Computed values

Q: What does r²SCAN give for C₄ScTaW₂ (#186)?
A: The calculated VBM–CBM gap is 0.00 eV.

Task: estimate the r²SCAN result for Co₇Pt (#225).
Answer: G 100 GPa and Young modulus 260 GPa

Task: estimate the r²SCAN result for the (310) surface of sulvanite-type Cu₃S₄Ta (remark: may be polar).
Answer: surface energy per unit area 0.69 J/m²

Task: estimate the the study of doping limits (r²SCAN+rVV10, against HSE06's band edges) result for BaCaTe₂ (#166).
Answer: Fermi-level limit for hole doping, measured upward from the top of the valence band -0.52 eV and n-type Fermi-level limit below EC -1.27 eV

Q: What does r²SCAN give for N₂SiSr (#122)?
A: The crystallographic density Dx is 4.54 g/cc, the E_compound − E_competing phases is 58 meV atom⁻¹ and the cohesive energy of the solid is 5.34 eV atom⁻¹.

Q: What does r²SCAN+U give for CsVF3 (P63/mmc)?
A: The bulk modulus B0 is 25 GPa.

Q: What does r²SCAN give for the (109) surface of Co₄Fe₅ (#139)?
A: The surface energy per unit area is 2.67 J/m².

Task: estimate the a learned potential, on a structure that the potential relaxed and DFT didn't result for LiMg₂Ni₃ (#194).
Answer: mean atomic volume of the structure optimised with a machine-learned potential and not with DFT 13.43 A^3/atom, formation energy from a machine-learning potential on its own relaxed structure without DFT relaxation -0.115 eV atom⁻¹ and ΔE_MLIP vs. competing phases (MLIP-relaxed, not DFT-relaxed) 32 meV atom⁻¹

Q: What does r²SCAN give for Al₃Ho (#166)?
A: The volume per atom is 18.9 A^3/atom.

Task: estimate the r²SCAN result for N₂SrTa₂ (#166).
Answer: net spin moment 0.00 μB per atom

Task: estimate the HSE06 result for Ag₂As₃Li₇ (#185).
Answer: calculated VBM–CBM gap 0.26 eV

Task: estimate the r²SCAN+rVV10 result for Ba₂BiInS₅ (#62).
Answer: volume per atom 28.0 A^3/atom
As measured, Ba2BiInS5 (Cmc21) has a volume of 27.36 Å³/atom (293 K, diffraction).